rhombohedral GaInO₃ in R3c by GW (G0W0 from PBEsol) => theoretical smallest direct gap 3.213 eV [experiment: GaInO3 (β-Ga2O3 type, C2/m): band gap 3.3 eV (approximate)]
rhombohedral RbS₂Y in R3̄m, (112̄0) biaxial strain, ε = -2% by DFT (PBE) => lowest optical phonon at the zone centre (negative if imaginary) 77.60 cm⁻¹
hexagonal AsBa₂Cl₂Cs in P6̄m2 by MACE-MPA-0 (machine-learned potential) => formation energy -1.8 eV per atom
CsCl-type CsI, (110) biaxial strain, ε = -1.2% by SCAN => volume 48 Å³ per atom [experiment: unstrained CsI (Pm-3m): volume 47.62 Å³/atom (diffraction)]